Calculated properties

When Sr2ZnGe2O7 (P-421m) is measured, the volume is 14.84 Å³/atom (diffraction). With DFT-r2SCAN, we obtain for Sr2ZnGe2O7 (P-42_1m, #113) an average volume per atom of 14.8 Å³/atom.

In experiments on ZrCl (R-3m), the volume is 22.37 Å³/atom (diffraction). With r2SCAN+rVV10, we obtain for ZrCl (R-3m, #166) an average volume per atom of 22.6 Å³/atom.